DFT results

When the (010) surface of In2Ga3As4Sb (space group Cm) (8.4 Å film) is calculated with revTPSS (remark: doubtful: it includes the strain energy of another functional's geometry), the surface energy is 0.47 J/m².

We ran PET-OMat-S (machine-learned potential) on a 2D sheet of Bi<sub>6</sub>TeS<sub>5</sub>Se<sub>3</sub> and found that its ΔE<sub>f</sub> is -0.36 eV atom⁻¹.

When ordered Sc<sub>0.5</sub>Ga<sub>0.5</sub>N (space group Pmmn) is calculated with DFT (PBE), the ΔE<sub>f</sub> is -0.92 eV atom⁻¹.

When Ga<sub>2</sub>In<sub>3</sub>AlN<sub>6</sub> (space group P1) is calculated with GFN1-xTB (tight binding), the VRH shear modulus G is 37.40 GPa, the aggregate Young's modulus Y (VRH) is 98.16 GPa, the highest Γ-point phonon frequency of the simulation cell is 494.8 cm-1, the alloy formation enthalpy from the P31m parent compounds AlIn<sub>5</sub>N<sub>6</sub> and AlGa<sub>5</sub>N<sub>6</sub> is -61.07 meV atom⁻¹, the Poisson's ratio (Hill) is 0.312 and the Vickers hardness H<sub>V</sub> from an empirical formula is 5.647 GPa.

When MoMnBa<sub>2</sub>O<sub>6</sub> (space group Fm-3m) is calculated with SCAN (remark: doubtful: the moment doesn't fit the electron count, so bands are partly filled on this k-mesh), the largest local magnetic moment (spin contribution) is 3.907 μB. In experiments on it, the ordered moment is 3.87 μB (for Mn, 1.5 K, neutron powder diffraction).

When the (100) face of MgSiO<sub>3</sub> (space group C2/m) (film 12.6 angstroms in thickness) is calculated with PBE+D4 (remark: doubtful: it includes the strain energy of another functional's geometry), the surface energy is 0.35 J/m².

We ran DFT (PBEsol) on the (110) face of ZnBiHf (space group P4/mmm) (film 9.1 angstroms in thickness) (remark: doubtful: the cells may differ in a second way, such as a distortion that only some of them made, so their differences needn't come from the stated change) and found that its density of states within about 0.2 eV of the Fermi energy is 0.561 states/eV per atom.

We ran PBE+D3(BJ) on a sheet of W4As3Te2I3 (space group Pm) (1 layer) and found that its ΔE<sub>f</sub> is 0.17 eV atom⁻¹.

We ran rev-vdW-DF2 on a 2D sheet of alpha-MoCl<sub>3</sub> (space group C2/m) (1-layer-thick film) and found that its conduction band minimum below the vacuum level is 5.05 eV.

When a neutral oxygen vacancy defect (site 8 of 8) in ordered AlTa<sub>0.5</sub>Nb<sub>0.5</sub>O<sub>4</sub> (space group Cm) (36-atom supercell, elemental reference states) is calculated with DFT (PBE) (remark: doubtful: it includes the strain energy of another functional's geometry), the ΔE<sub>f</sub> is 6.16 eV.

We ran PBE+D3(BJ) on a neutral selenium-on-sulfur antisite defect in ZrSSe (space group P-6m2) (24-atom supercell, elemental reference states) and found that its ΔE<sub>f</sub> is 0.36 eV.

When neutral interstitial zirconium in ordered PbZr<sub>0.5</sub>Ti<sub>0.5</sub>O<sub>3</sub> (space group P4mm) (30-atom supercell, elemental reference states) is calculated with PET-OMAD-S (machine-learned potential), the ΔE<sub>f</sub> is 2.13 eV.

We ran SevenNet-l3i5 (machine-learned potential) on the (010) face of TiSe (space group Pnma) (film 3.4 angstroms in thickness) and found that its surface energy is 0.57 J/m².

We ran HSE06 hybrid DFT on diamond cubic Si (space group Fd-3m) and found that its calculated electronic band gap is 1.20 eV. Experiment gives it a band gap of 1.12 eV (adamantine, 300 K).

We ran r2SCAN meta-GGA on AlCuNi (space group I4mm) and found that its density of states within about 0.2 eV of the Fermi energy is 0.432 states/eV per atom and its average band velocity magnitude at E<sub>F</sub> is 6.781 10⁵ m/s.

We ran revPBE on the (001) surface of FePtSi2 (space group P21) (9.3 Å film) (remark: doubtful: it includes the strain energy of another functional's geometry) and found that its surface energy is 1.32 J/m².

We ran DFT (PBEsol) on TiWO<sub>4</sub> (space group Pnc2) and found that its density of states within about 0.4 eV of the Fermi energy is 0.635 states/eV per atom.

We ran DFT (PBE) on a 2D sheet of ordered MoSe<sub>0.25</sub>S<sub>0.75</sub>Te and found that its direction-averaged hole mass m<sub>h</sub> (harmonic mean) is 5.290 m_e.

When NbAsO<sub>5</sub> (space group P4/nmm) is calculated with DFT (PBE) (remark: doubtful), the lattice constant c is 4.186 Å.

When a hydrogen substitutional on nitrogen (site 3 of 3) in ordered Hf<sub>0.8</sub>Zr<sub>0.2</sub>N (space group C2/m) (1 out of 15) is calculated with DFT (PBEsol), the energy of substitution is 3.15 eV.

We ran DFT (PBEsol) on a neutral chromium-on-copper antisite defect in CrCuO<sub>2</sub> (space group C2/m) (32-atom supercell) and found that its net spin magnetization integrated over the cell is 5 μB.

We ran PET-OMat-S (machine-learned potential) on the (100) surface of ZrFePdSi2 (space group I-4m2) (5.8 Å film) and found that its surface energy is 1.92 J/m².

We ran DFT-LDA on L12 InLa<sub>3</sub> and found that its density of states within about 0.4 eV of the Fermi energy is 1.198 states/eV per atom.

When a 2D sheet of 3R-MoS<sub>2</sub> (space group R3m) (number of layers: 5) is calculated with DFT-LDA, the direction-averaged hole mass m<sub>h</sub> (harmonic mean) is 0.659 m_e.

We ran DFT (PBEsol) on the (0001) surface of In2S3 (space group R-3c) (5.9 Å film) and found that its conduction band minimum below the vacuum level is 4.60 eV.

We ran DFT (PBEsol) on Fe (space group Fm-3m) and found that its unit cell dimension a is 3.405 Å, its density is 9.392 g/cm^3, its mean NN distance is 2.408 Å and its minimum interatomic distance is 2.408 Å. In the lab, it shows a = 3.59 Å (γ, fcc). In the lab, Fe (Fe I, Im-3m) shows a density of 7.84 g/cm³.

When a neutral monovacancy in Ta (space group Im-3m) (32-atom supercell, elemental reference states) is calculated with r2SCAN meta-GGA, the ΔE<sub>f</sub> is 3.00 eV. Measurements on Ta (bcc, Im-3m) find a vacancy formation energy of 3.1 eV (quenched resistivity).

We ran SevenNet-0 (machine-learned potential) on ordered Na<sub>0.5</sub>Li<sub>0.5</sub>TaO<sub>3</sub> (space group R3) and found that its VRH shear modulus G is 64.66 GPa, its aggregate Young's modulus Y (VRH) is 160.4 GPa, its C<sub>11</sub> is 187.3 GPa, its C<sub>12</sub> is 42.96 GPa, its C<sub>13</sub> is 66.32 GPa and its C<sub>33</sub> is 207.5 GPa.

When a 2D sheet of ordered In<sub>0.5</sub>Ga<sub>0.5</sub>Te<sub>0.5</sub>Se<sub>0.5</sub> is calculated with HSE06 hybrid DFT (remark: doubtful), the ionization potential is 5.83 eV.

We ran DFT (PBEsol) on B2 AlIr (space group Pm-3m) (remark: doubtful) and found that its density of states within about 0.4 eV of the Fermi energy is 0.244 states/eV per atom.

When the (010) face of VNbO<sub>5</sub> (space group Cm) (film 7.4 angstroms in thickness) is calculated with DFT (PBEsol), the mean NN distance is 1.725 Å, the slab thickness between the outermost nuclei is 6.314 Å and the minimum interatomic distance is 1.600 Å.

When VTiO<sub>4</sub> (space group Pnc2) is calculated with WC, the ΔE<sub>f</sub> is -2.86 eV atom⁻¹.